titanium niobium molybdenum antimonide Ti2NbMo2Sb4 (space group C2/m, no. 12); r2SCAN; ΔEf -0.3 eV atom⁻¹
silver rhodium telluride AgRhTe4 (space group P2_1/c, no. 14); r2SCAN; ΔEf -0.3 eV atom⁻¹
Ta-Nb-Sn compound TaNb2Sn (space group Ama2, no. 40); PBE; bulk elastic modulus 168 GPa
PbO (space group P4/nmm); HSE06; calculated smallest valence-to-conduction band separation at the same k-point 3.15 eV; vs experiment: smallest direct gap = 2.84 eV (300 K, optical absorption)
Eu4F4Se3 (space group Amm2, no. 38); r2SCAN; volume 21 Å3/atom
Fe3CoB2 (space group Cmcm); r2SCAN; ρ 7.65 g/cm3; cohesive energy 5.42 eV atom⁻¹; N(EF) 0.342 per eV per atom
lithium silver chromium fluoride LiAgCrF6 (space group C2/c, no. 15); r2SCAN+U; ρ 4.35 g/cm3; energy relative to competing phases -7 meV atom⁻¹
tetragonal strontium stannate; HSE06; calculated bandgap energy 3.5 eV; vs experiment: SrSnO3 (perovskite, Pnma): optical gap = 4.06 eV